Computed values

- Cu2HgSnTe4 in I-42m, +2.4% uniaxial strain along [001], other dimensions held: r2SCAN meta-GGA avg. NN distance rNN 2.665 Å, minimum first-shell distance around Sn 2.830 Å, distance from Sn to its farthest first-shell neighbor 2.830 Å
- cubic intermetallic TaCu₃ in No. 225: MACE-MPA-0 (machine-learned potential) average volume per atom 13.5 Å3/atom
- ε-Bi₂O₃ in No. 56, uniaxial [100] strain of +2%: SevenNet-0+D3(BJ) (machine-learned potential) E_strain 0.618 meV atom⁻¹, axial stress under uniaxial loading (tensile positive) 0.548 GPa
- MoGe2 in P6222: HSE06 hybrid DFT (remark: doubtful: it includes the strain energy of another functional's geometry) formation energy per atom -0.12 eV atom⁻¹
- rhombohedral lanthanum chromium hydride LaCrH₆ in No. 166: HSE06 hybrid DFT (remark: not the ground state) calculated band gap 1.70 eV
- cubic FeScSrBaO₆ in No. 216: HSE06 hybrid DFT calculated band gap 1.75 eV
- hexagonal ScBN₂ in No. 187: rev-vdW-DF2 calculated band gap 0.00 eV
- tetragonal intermetallic GaBi in No. 87, at a pressure of 2 GPa: r2SCAN meta-GGA (remark: doubtful) density of states within about 0.2 eV of the Fermi energy 0.451 states/eV per atom
- graphite (C) in No. 194, under +4.5% shear between [112̄0] and [0001]: LDA (VWN) calculated band gap 0.00 eV [expt.: unstrained C (graphite, P63/mmc): band gap 0.0 eV (0 K)]
- triclinic C₁₆H₁₁IS in No. 1: HSE06+D3 calculated min. direct gap 2.347 eV
- triclinic Ge₃AsO₄F₃ in No. 1: DFT (PBEsol) formation energy per atom -1.58 eV atom⁻¹
- tetragonal lithium magnesium tin telluride Li₂MgSnTe₄ in No. 82: DFT (PBEsol) formation energy per atom -0.61 eV atom⁻¹
- rhombohedral titanium molybdenum carbide Ti₂Mo₂C₃ in No. 166: optB88-vdW density of states within about 0.2 eV of the Fermi energy 0.513 states/eV per atom
- hexagonal intermetallic Ni₆ZnIn in No. 187, NM calculation: DFT (PBEsol) average volume per atom 11.7 Å3/atom
- Fe3CoNi4 in C2/m: EAM (force field) (remark: without LO-TO splitting) highest Γ-point phonon frequency 306 1/cm
- orthorhombic yttrium gallium aluminum nitride YGa₃Al₂N₆ in No. 21: DFT (PBEsol) lowest Γ-point phonon frequency excluding acoustic modes (imaginary reported as negative) 149.5 1/cm, mean clamped-ion dielectric constant 5.924, static refractive index n(0) averaged over directions 2.434
- hexagonal uranium rhenium boride UReB₃ in No. 194, uniaxial [112̄0] strain of +0.8%: MACE-MPA-0 (machine-learned potential) E_strain 1.086 meV atom⁻¹, axial stress under uniaxial loading (tensile positive) 3.776 GPa
- Ta5V4Co in P4/mmm: DFT (PBEsol) calculated band gap 0.00 eV
- ordered GeSe₀.₅Te₀.₅, 2D sheet: HSE06 hybrid DFT ionization energy 4.44 eV
- triclinic GaYI₂Cl₂ in No. 2, (001) in-plane biaxial strain of +1%: r2SCAN+rVV10 a-axis lattice constant 7.891 Å, unit-cell parameter b 8.120 Å, c lattice constant 8.352 Å, density 3.785 g cm⁻³, avg. NN distance rNN 2.816 Å, minimum first-shell distance around Ga 2.932 Å
- rhombohedral strontium chromium oxide Sr₃Cr₂O₈ in No. 166: DFT (PBEsol) average volume per atom 13.6 Å3/atom [expt.: volume 13.89 Å³/atom (diffraction)]
- monoclinic potassium lithium molybdenum oxide K₂Li₂MoO₄ in No. 12: CHGNet 0.3.0 (machine-learned potential) (remark: without LO-TO splitting) highest Γ-point phonon frequency 549 1/cm
- D022-type AlNi₃: rSCAN (remark: doubtful: it includes the strain energy of another functional's geometry) energy relative to the Pm3̄m phase 51.82 meV atom⁻¹
- tetragonal intermetallic YPd₂Bi in No. 123, 67% unlike-species pairs, P4/mmm ordering: r2SCAN meta-GGA (remark: doubtful) density of states within about 0.4 eV of the Fermi energy 0.478 states/eV per atom